First-principles data

Calculations on Pb2SSe in P4/mmm, No. 123 with r2SCAN meta-GGA yield a volume of 28.1 Å³/atom.

Experiment gives In (I4/mmm) a volume of 26.14 Å³/atom (diffraction). Calculations on In in P6/mmm with MACE-MPA-0 (machine-learned potential) yield a volume of 28.0 Å³/atom.

With GGA-PBE, we obtain for Ag3AuCu2Sn2 in Amm2, No. 38 (at 15 GPa) a volume of 16.0 Å³/atom.

With r2SCAN+D3(BJ), we obtain for TaSnSe4 in P2/m, No. 10 a volume of 25.0 Å³/atom.

Calculations on Sn2Se3Te in P3m1, No. 156 with PBE+D3(BJ) yield a volume of 25.8 Å³/atom.

Calculations on Bi2ScAlO6 in C2/m with MACE-MPA-0 (machine-learned potential) yield a volume of 13.0 Å³/atom.

In experiments on unstrained HfN (Fm-3m), the volume is 11.53 Å³/atom (diffraction). Calculations on HfN in F-43m (-1% biaxial strain in the (110) plane) with PET-MAD-S 1.6 (machine-learned potential) yield a volume of 14.5 Å³/atom.

Calculations on Al2NP in R-3m (-0.75% uniaxial strain along [1-100]) with GGA-PBEsol yield a volume of 11.8 Å³/atom.

Calculations on WMoS4 in P-3m1 with rev-vdW-DF2 yield a volume of 18.1 Å³/atom.

Calculations on Li2MgBi in P4/mmm, No. 123 with PET-OMAD-S (machine-learned potential) yield a volume of 20.5 Å³/atom.

With PBE+D3(BJ), we obtain for Al2B2N3P in R3m a volume of 9.6 Å³/atom.

With GGA-PBE, we obtain for GeSi3C3Sn in Pm a volume of 15.7 Å³/atom.